DFT results

According to DFT-PBEsol, a sheet of VSnSe4 (space group C2/m) (1 layer) has a density of states within about 0.2 eV of the Fermi energy of 0.509 states/eV per atom and a highest spin magnetic moment among all atomic sites of 0.971 μB. At the PBEsol+D3 level, In<sub>3</sub>PAsSb (space group Cm) (remark: doubtful: it includes the strain energy of another functional's geometry) shows an enthalpy of formation of -0.1 eV atom⁻¹. According to DFT-PBE, a two-dimensional crystal of SnTiSe<sub>4</sub> has a density of states within about 0.4 eV of the Fermi energy of 0.281 states/eV per atom. At the PET-OMAD-S (machine-learned potential) level, the (11-20) face of Ga<sub>3</sub>AlP<sub>3</sub>As (space group R3m) (5.8 Å thin film) shows a surface formation energy of 0.9 J m⁻². At the PBEsol+D3 level, the (110) face of tetragonal lithium metaborate (4.5 Å thin film) shows an ionization potential (IP) of 6.0 eV. According to DFT-PBEsol, the (010) surface of TaNbO5 (space group P21/m) (9.6 Å film) has an electron affinity χ of 4.2 eV. According to DFT (LDA), the (100) face of Co<sub>2</sub>NiSi<sub>6</sub> (space group I4/mmm) (3.8 Å thin film) (remark: doubtful: it includes the strain energy of another functional's geometry) has a surface formation energy of 1.9 J m⁻². According to LAK, the (001) face of B20 RuGe (7.2 Å thin film) has a theoretical energy band gap of 0.0 eV. Experimentally, bulk RuGe (B20 cubic, P213) has a band gap of 0.15 eV (ceramic, electrical resistivity). At the HSE06@PBE level, the (100) face of alpha-cristobalite-like carbon dioxide (4.1 Å thin film) shows a theoretical energy band gap of 6.9 eV. According to DFT-PBE, the (11-20) surface of PtCoOSe (space group R3m) (9.4 Å film) has a WF of 4.9 eV. According to DFT (LDA), the (010) face of monoclinic zirconia (space group P2<sub>1</sub>/c) (10.4 Å thin film) has an electron affinity χ of 1.8 eV. In the lab, ZrO2 (phase not stated) shows an electron affinity of 2.5 eV. According to DFT-r2SCAN, ordered Sr<sub>1.5</sub>Ca<sub>1.5</sub>Hg<sub>2</sub> (space group Amm2) has a theoretical energy band gap of 0.0 eV. According to HSE06@PBE, 3R-MoSe2 (space group R3m) has a theoretical energy band gap of 1.2 eV. Experimentally, MoSe2 (3-layer polytype, R3m) has an optical gap of 1.4 eV (nanostructure, 2 layers, 4 K, photoluminescence). At the PET-OMat-S (machine-learned potential) level, Ni-site Au (Au<sub>Ni</sub>) in PdNi (space group P-6m2) (1/18 substitution) shows a ΔE<sub>sub</sub> of -0.1 eV. At the PBE+D3(BJ) level, InGa<sub>5</sub>N<sub>6</sub> (space group Cm) (remark: doubtful: the cell isn't fully relaxed) shows a V/N of 12 Å^3/atom. At the DFT-PBEsol level, wurtzite AlAs (space group P63mc) shows a V/N of 23 Å^3/atom. In experiments on AlAs (F-43m), the volume is 22.67 Å³/atom (diffraction).